Formula  Symmetry  Case  experiment  Functional  Remark  Result
tetragonal SmFe₂Sb₂ (samarium iron antimonide)  I4/mmm  -  -  PBE  -  magnetic moment per atom 2.22 μB per atom
rhombohedral Cr2S3  R-3  -  -  PBEsol  not the ground state  magnetic moment per atom 1.20 μB per atom
rhombohedral Mg₅ZnSe₆ (magnesium zinc selenide)  R3  -  -  PBE  -  E_form -1.16 eV/atom
tetragonal CoO (cobalt oxide)  I-4m2  -  CoO (rock salt, Fm-3m): ordered moment = 3.8 μB (for Co)  PBE  -  maximum site-projected spin moment 2.140 Bohr magnetons
zinc-blende AlAs  -  (001) in-plane biaxial strain of +0.75%  unstrained AlAs (F-43m): band gap = 2.17 eV (298 K)  PBEsol0  -  computed bandgap 2.63 eV
hexagonal TaP (tantalum phosphide)  P-6m2  -  -  PW91  -  mean density of states in a window of roughly ±0.2 eV centred on E_F 0.153 states/eV per atom; average Fermi velocity 4.080 10⁵ m/s
tetragonal ScInAl₂N₄ (scandium indium aluminum nitride)  I-4  (001) biaxial strain, ε_∥ = +2%, ε_⊥ = 0  -  PBE  -  softest optical mode frequency at q = 0 (negative if unstable) 183.6 cm^-1; mean high-frequency relative permittivity 6.144; directionally averaged long-wavelength refractive index 2.479; linear birefringence (e-ray index minus o-ray index) -0.060
tetragonal ZnF₂  -  -  -  GLLB-SC  -  electron band mass 0.50 m_e
tetragonal Ni₆SbTe₂  I4mm  [001], [100] shear strain component = +1.12%  -  PET-OMAD-S (machine-learned potential)  -  ΔE vs. the undeformed cell 0.285 meV per atom; tangential stress 0.558 GPa
tetragonal MnFePdNi₉ intermetallic  P4mm  -  -  PBE  -  mass per unit volume 8.927 g/cm3; average nearest-neighbor distance 2.507 Å; length of lattice vector a 3.589 Å; unit-cell edge length c 10.76 Å; Pd-site bond length averaged over the 12 nearest neighbours 2.575 Å
18R-ZnS  R3m  +0.5% biaxial strain in the (0001) plane  unstrained ZnS (phase not stated): band gap = 3.6 eV (bulk)  PBE  -  computed bandgap 2.00 eV
trigonal VSeTe  P-3m1  -  -  rev-vdW-DF2  -  E_form -0.50 eV/atom
CdI2-type MgI₂  P-3m1  (0001) in-plane biaxial strain of -1.6%  -  r2SCAN+D3(BJ)  without LO-TO splitting  highest-frequency Γ mode without LO–TO splitting 275 cm^-1
monoclinic SnC₇ (tin carbide)  Cm  -  -  PBEsol  -  mass per unit volume 4.083 g/cm3; average nearest-neighbor distance 1.531 Å; length of lattice vector a 9.244 Å; unit-cell edge length b 2.529 Å; unit-cell edge length c 7.589 Å; lattice parameter β (conventional cell) 111.6 degrees
KBiO2  R-3m  -  -  MACE-MPA-0 (machine-learned potential)  -  elastic stiffness coefficient c44 26.96 GPa; ν_H 0.281; longitudinal sound velocity v_l (polycrystalline) 4.199 km/s; transverse acoustic velocity v_T in polycrystalline form 2.316 km/s; Debye temperature from elastic constants 292.0 K
tetragonal Hf₂GeSiO₈  I-4m2  -  -  PBE  -  cell volume per atom 11.6 Å3/atom
trigonal YScInN₃ (yttrium scandium indium nitride)  P3m1  uniaxial [0001] strain of -2%  -  PET-OMAD-S (machine-learned potential)  -  ΔE vs. the undeformed cell 4.577 meV per atom; σ (uniaxial, tension positive) -5.616 GPa
β-Li₂SO₄  P2₁/c  uniaxial [010] strain of -2.25%  -  PBEsol  -  electron band mass 0.64 m_e
As₂Se₃  -  nanosheet, uniaxially strained by -1.2% along a shortest lattice vector  -  LDA  -  transverse in-plane strain ε_trans 0.630 %
monoclinic SrZrZn₄Sb₄ (strontium zirconium zinc antimonide)  P2/m  (001) in-plane biaxial strain of +3%  -  PBE  -  computed bandgap 0.00 eV
cubic TiCo intermetallic  Pm-3m  -  -  revTPSS  doubtful: it includes the strain energy of another functional's geometry  structural energy difference relative to the P-6m2 form -443.6 meV per atom
monoclinic Si₂GeC  Cm  -  -  PBE  -  mean density of states in a window of roughly ±0.2 eV centred on E_F 0.134 states/eV per atom
Mo  Im-3m  -  -  WC  -  mean density of states in a window of roughly ±0.2 eV centred on E_F 0.615 states/eV per atom; average Fermi velocity 8.076 10⁵ m/s
tetragonal Pb₂HfTiO₆ (lead hafnium titanium oxide)  P4mm  -  -  MACE-MPA-0 (machine-learned potential)  -  softest optical mode frequency at q = 0 (negative if unstable) 18.29 cm^-1
InGa3N4  Amm2  -0.5% biaxial strain in the (010) plane  In0.25Ga0.75N (alloy, wurtzite, P63mc): band gap = 2.71 eV (film, spectroscopic ellipsometry)  HSE06@PBE  -  computed bandgap 1.76 eV
orthorhombic Fe₂PtPd intermetallic  Pmmm  -  -  PBEsol  -  E_form -0.14 eV/atom
rhombohedral Ti₂Ru₄PtAl₃ intermetallic  R3m  +3% axial strain along [0001] at fixed cross-section  -  PBEsol  -  mean density of states in a window of roughly ±0.2 eV centred on E_F 0.362 states/eV per atom
tetragonal MnFe₄ intermetallic  I4/mmm  -  -  MEAM (force field)  doubtful: it relaxed to a cell whose proportions differ from the given one's by over 8%  elastic stiffness coefficient c44 68.84 GPa; ν_H 0.384; longitudinal sound velocity v_l (polycrystalline) 5.315 km/s; transverse acoustic velocity v_T in polycrystalline form 2.309 km/s; Debye temperature from elastic constants 340.1 K
CdZnSSe  Pmm2  +2.25% biaxial strain in the (100) plane  -  PBE+D3  -  ΔE vs. the undeformed cell 8.023 meV per atom; mean in-plane stress (negative in compression) 2.408 GPa
YbNb2O6  P4/mmm  -  -  MACE-MPA-0 (machine-learned potential)  -  cell volume per atom 13.7 Å3/atom
orthorhombic Hf₂ZrNbO₈ (hafnium zirconium niobium oxide)  Pmm2  -  -  r2SCAN  doubtful: it includes the strain energy of another functional's geometry  E_form -3.52 eV/atom
AsVSe₄  -  nanosheet  -  PBEsol  doubtful  WF 5.21 eV